Q: What does DFT-r2SCAN give for Pr₂SnS₅ (Pbam, #55)?
A: The c-axis electron effective mass is 0.20 m_e, the electron effective mass along [010] is 0.21 m_e and the electron m* (∥ a) is 0.23 m_e.

Task: estimate the DFT-r2SCAN result for Ta6FeRu5 (Immm).
Answer: average Ta Bader charge 1.12 e, average Fe Bader charge -0.55 e and average Ru Bader charge -1.23 e

Q: What does r2SCAN+U+rVV10 shifted to the HSE06 gap give for Cs₂WCl₂F₄ (C2/m, #12)?
A: The calculated absorption onset relative to the band gap is 1.41 eV, the photon energy at which the direct absorption coefficient reaches 10 μm⁻¹ is 5.97 eV, the coefficient of direct absorption for 589 nm light is 0.00 per μm and the maximum theoretical PV efficiency for a 0.5-micrometer-thick absorber (direct absorption only) is 0.9 %.

Task: estimate the DFT-r2SCAN result for marcasite-type RuSb₂ (Pnnm, #58).
Answer: ratio of bulk modulus to shear modulus 1.43, longitudinal speed of sound 5.24 km/s, vt 3.15 km/s, mean sound speed 3.49 km/s, θD 373 K and minimum lattice thermal conductivity κ_min 0.83 W/(m K)
In the lab, RuSb2 (Pnnm) shows a Debye temperature of 359 K (single crystal, calorimetric, specific heat).

Task: estimate the DFT-r2SCAN result for Ti₃Nb₃GeSi₂ (P6̄2m, #189).
Answer: formation enthalpy -0.7 eV per atom

Task: estimate the r2SCAN+rVV10 result for C₁₃H₉N₇O₈S₂Zn (C2/c, #15).
Answer: mean atomic volume 11 Å3/atom

Q: What does DFT-r2SCAN give for Sc2Ir5GeB2 (P4/mbm)?
A: The density of states at the Fermi level is 0.24 per eV per atom.

Q: What does DFT-r2SCAN give for EuRh₃B₂ (P6/mmm, #191)?
A: The net magnetization is 1.2 μB per atom.
Experimentally, EuRh3B2 (phase not stated) has a saturation moment per atom of 0.0933 μB (ground state).

Task: estimate the DFT-r2SCAN result for Y₂MgCo₅B₂ (P4/mbm, #127).
Answer: mean atomic volume 13 Å3/atom

Q: What does DFT-r2SCAN give for La₈PdCu₂ (C2/m, #12)?
A: The Vzz(Pd) is 4.53 ×10²¹ V/m², the electric field gradient asymmetry η at the palladium nucleus is 0.27, the unsigned quadrupole coupling constant (QCC) of Pd is 72.3 MHz, the highest-frequency Pd NQR line is 21.4 MHz, the Vzz(Cu) is 3.05 ×10²¹ V/m² and the electric field gradient asymmetry η at the copper nucleus is 0.98.

Task: estimate the DFT-r2SCAN result for La₃NiN (Pnma, #62).
Answer: number of 2p electrons per nitrogen atom in filled states 3.9 and normalized first moment of the occupied N 2p projected density of states about EF -2.79 eV

Q: What does DFT-r2SCAN give for NbFe₄B₂ (Cmmm, #65)?
A: The Re εr at 633 nm wavelength is -4.2 and the imaginary part of the dielectric function at 633 nm is 22.

Task: estimate the DFT-r2SCAN result for La₂ScRh₃Ge₄ (P4̄m2, #115).
Answer: closest Rh–Ge contact distance 2.48 Å, closest Sc–Ge contact distance 2.70 Å and closest La–Ge contact distance 3.26 Å

Q: What does DFT-HSE06 give for KNa₂IrO₄ (I4̄, #82)?
A: The calculated energy band gap is 1.4 eV.

Q: What does DFT-r2SCAN give for ScHf₃Zr₂ (P6̄2m, #189)?
A: The unscreened plasma energy of the conduction electrons is 3.22 eV, the lowest principal unscreened plasma frequency is 2.94 eV, the position of the lowest plasmon resonance is 7.93 eV, the −ε1/ε2 at 633 nm is 0.00, the solar absorptance at zero transmittance is 41 % and the visible light transmittance of a 10 nm film is 18 %.

Task: estimate the r2SCAN+rVV10 result for CrAsTe4 (P2/m).
Answer: density of states at the Fermi level 0.35 per eV per atom

Task: estimate the DFT-r2SCAN result for FeCuP (P4/nmm).
Answer: 450 nm reflectance 43 %, 550 nm reflectance 55 %, 633 nm reflectance 59 % and 650 nm reflectance 59 %

Task: estimate the DFT-r2SCAN result for Ba7PdAu4 (Cm).
Answer: plasma energy 1.92 eV, rms Fermi velocity ⟨v_F²⟩^(1/2) 2.97 ×10⁵ m/s, λ × ρ0 42.4 ×10⁻¹⁶ Ω m², minimum plasma energy ħω_p 1.65 eV, max. plasma freq. 2.25 eV and ρλ along the most favorable axis 32.8 ×10⁻¹⁶ Ω m²

Q: What does DFT-r2SCAN give for NiPdAl2 (P4/mmm)?
A: The unsigned quadrupole coupling constant (QCC) of Pd is 24.4 MHz, the highest-frequency Pd NQR line is 7.32 MHz, the Vzz(Al) is -0.05 ×10²¹ V/m², the electric field gradient asymmetry η at the aluminum nucleus is 0.04, the unsigned quadrupole coupling constant (QCC) of Al is 0.174 MHz and the highest-frequency Al NQR line is 0.052 MHz.

Q: What does DFT-r2SCAN give for Cu₂PdSi (Cmcm, #63)?
A: The average Cu Bader charge is 0.06 e, the average Pd Bader charge is -0.46 e and the average Si Bader charge is 0.33 e.

Q: What does DFT-r2SCAN give for Nb6VPt (Pm-3)?
A: The average Nb Bader charge is 0.35 e, the average V Bader charge is 0.07 e and the average Pt Bader charge is -2.17 e.

Q: What does DFT-r2SCAN give for Y3Mg3RhPt2 (P-62m)?
A: The ρλ along the worst axis is 31.4 ×10⁻¹⁶ Ω m².

Task: estimate the DFT-r2SCAN result for Eu₂ScNbO₇ (Imma, #74).
Answer: unsigned quadrupole coupling constant (QCC) of Nb 98.8 MHz and highest-frequency Nb NQR line 16.3 MHz

Task: estimate the DFT-r2SCAN result for Ca2NiIn3 (Pmm2).
Answer: Re εr at 633 nm wavelength -7.2 and imaginary part of the dielectric function at 633 nm 20